r²SCAN gives rhombohedral lanthanum aluminate ((0001)-plane biaxial strain: +2%) a calculated lowest direct band-gap energy E_dir of 4.441 eV. When unstrained LaAlO3 (R-3c) is measured, the band gap is 5.6 eV (single crystal, optical measurement).
PBEsol gives CaSnPbCl6 in P312 ((0001)-plane biaxial strain: -1.2%) a perpendicular strain ε⊥ along the (0001) normal of 1.974 %.